Simulation summary

[DFT-HSE06] Y3PdAg2(11-20) surface in P-3m1, 10.0 Å thick layer: calculated band gap = 0.00 eV
[DFT-PBEsol] Ni6ZnGa8 in R-3: lowest optical phonon at the zone centre (negative if imaginary) = 80.68 cm⁻¹
[DFT-HSE06] VSnS4(001) surface in P21/c, 12.4 Å thick layer: net moment = 0.21 μB per atom
[EAM (force field)] CoPtCu in P4mm: shear modulus (Hill average) = 52.41 GPa, Young's modulus (Hill average) = 143.2 GPa, elastic constant C11 = 266.6 GPa, elastic constant C12 = 117.7 GPa, elastic constant C13 = 160.9 GPa, elastic constant C33 = 198.4 GPa
[DFT-PBEsol] Pd3In2Sb in Cmcm: lowest optical phonon at the zone centre (negative if imaginary) = 63.72 cm⁻¹
[DFT (LDA)] tetragonal YC2 in I4/mmm, Se substituting for C, 1 in 16: density of states within about 0.4 eV of the Fermi level = 0.247 states/eV per atom
[DFT (LDA)] V6Mo(100) surface in C2/m, 4.4 Å thick layer (remark: doubtful: it includes the strain energy of another functional's geometry): surface energy = 3.12 J/m²
[DFT-r2SCAN] MnPd14Ga in P4/mmm, neutral Mn-on-Pd antisite (site 3 of 5), 32-atom cell: density of states within about 0.4 eV of the Fermi level = 0.992 states/eV per atom, spin polarisation near the Fermi level = -7.31 %, net spin moment of the cell = 17.17 μB, largest spin moment on one atom = 4.298 μB
[DFT-r2SCAN] BaMgBiF(100) surface in P4/nmm, 13.9 Å thick layer: surface energy = 0.62 J/m²
[DFT-PBEsol] RhCu2 in P-3m1, Co_Rh, 1/9 substitution: substitution energy = 0.14 eV
[DFT-PBEsol] La3FeC3 in Cmcm, (110) surface, 13.4 Å film: density of states within about 0.2 eV of the Fermi level = 0.654 states/eV per atom, spin polarisation near the Fermi level = -7.62 %, largest spin moment on one atom = 0.624 μB
[DFT (LDA)] Bi12As4SbS23 in Cm (remark: doubtful): largest spin moment on one atom = 0.009 μB
[DFT-PBEsol] TiTaSn in I4/mmm, (001) surface, 21.9 Å film: calculated band gap = 0.00 eV
[optPBE-vdW] SnGe in Pmma: density of states within about 0.2 eV of the Fermi level = 0.097 states/eV per atom
[DFT-HSE06] Sr2Ag4ZnAl3 in P-4m2, Ge_Al (4-fold site), 1/12 substitution: substitution energy = -0.18 eV
[DFT-PBEsol] V4Cr in R-3m, neutral Va_V (14-fold site), supercell of 35 atoms: density of states within about 0.4 eV of the Fermi level = 1.358 states/eV per atom
[DFT (LDA)] MnAl, (100)-oriented slab, with a thickness of about 8 Å, orientation given in the ordered crystal's own axes: net moment = 1.14 μB per atom
[TM] Mg4Al3GaS10 in Cm (remark: doubtful: it includes the strain energy of another functional's geometry): energy of mixing from Mg2Ga2S5 and Mg2Al2S5 in the P-3m1 structure = 0.017 meV/atom
[DFT-PBEsol] Mn2AgAl3 in P4/mmm: energy of formation = -0.20 eV per atom
[DFT-PBEsol] Ti5Cu3 in P4/mmm, neutral Vac_Cu (site 1 of 2), 32-atom supercell, Cu-rich conditions: defect formation energy = 1.46 eV
[DFT-r2SCAN] IrCo5(10-10) surface in P-62m, 11.3 Å thick layer: net moment = 1.70 μB per atom
[PBE0@PBE] alpha-GaTe, freestanding sheet, 2-layer stack: calculated band gap = 2.61 eV [experiment: GaTe (C2/m): band gap = 1.67 eV (nanostructure, 4 layers, room-temperature photoluminescence peak)]
[DFT-PBEsol] InGa4AsSb4 in R3m: bulk modulus = 51 GPa
[DFT-HSE06] InGa4PAs4(010) surface in Imm2, 4.0 Å thick layer: ionization potential = 5.48 eV